Computed values

Compound & Space group & System & Functional & Remark & Result & experimental value \\
\hline
InBSb2 & P-4m2 & +1% biaxial strain in the (001) plane & r²SCAN & doubtful & density of states within about 0.2 eV of the Fermi energy 0.069 states/eV per atom & - \\
TaNbW2S8 & Pmm2 & +4.5% biaxial strain in the (010) plane & PBE+D3(BJ) & - & distance from Nb to its farthest first-shell neighbor 2.513 Å; strain along the (010) plane normal -1.300 % & - \\
Si$_{2}$CN$_{4}$ & Aea2 & +1% biaxial strain in the (001) plane & GGA-PBE & - & total energy per atom referenced to zero strain 3.354 meV atom⁻¹; mean in-plane stress σ$_{∥}$ (positive = tensile) 4.093 GPa & - \\
LaB$_{6}$ & Pm$\bar{3}$m & -1.5% biaxial strain in the (001) plane & GGA-PBEsol & - & mass density 4.939 g/cm3; average distance from each atom to its closest neighbor 1.825 Å; minimum distance from B to its nearest neighbors 1.621 Å; distance from B to its farthest first-shell neighbor 1.745 Å; strain along the (001) plane normal 0.163 % & unstrained LaB6 (cubic, Pm-3m): density = 4.76 g/cm³ (298 K) \\
YInAl$_{2}$N$_{4}$ & P2/m & - & RPBE & - & calculated energy band gap 1.56 eV & - \\
Li$_{3}$Fe$_{3}$PdO$_{8}$ & R$\bar{3}$m & -1.6% biaxial strain in the (0001) plane & GGA-PBEsol & - & net magnetic moment μ 0.96 Bohr magnetons per atom & - \\
YSc$_{2}$Al$_{3}$N$_{6}$ & C2/m & +2% biaxial strain in the (001) plane, other dimensions held & GGA-PBEsol & without LO-TO splitting & top zone-centre optical mode 666 1/cm & - \\
Sn$_{2}$GeSiO$_{8}$ & I$\bar{4}$ & +1.5% biaxial strain in the (100) plane, other dimensions held & rigid-ion Morse (force field) & - & total energy per atom referenced to zero strain 4.287 meV atom⁻¹; mean in-plane stress σ$_{∥}$ (positive = tensile) 4.267 GPa & - \\
CrHf4NbN6 & P-3m1 & +2.4% uniaxial strain along [0001], other dimensions held & HSEsol & - & net magnetic moment μ 0.17 Bohr magnetons per atom & - \\
hexagonal GaN & - & -1.5% biaxial strain in the (0001) plane & vdW-DF2 & - & softest optical mode frequency at q = 0 (negative if unstable) 139.0 1/cm & - \\
PtSi & F$\bar{4}$3m & - & r²SCAN & doubtful: it includes the strain energy of another functional's geometry & E$_{f}$ -0.40 eV per atom & PtSi (Pnma): formation enthalpy = -120 kJ/mol (298.15 K) \\
K$_{2}$PtC$_{2}$ & P$\bar{3}$m1 & +2% biaxial strain in the (0001) plane, other dimensions held & GLLB-SC & doubtful: the differences between the cells may be largely numerical noise or rounding & directionally averaged hole effective mass (harmonic mean) 0.574 m0 & - \\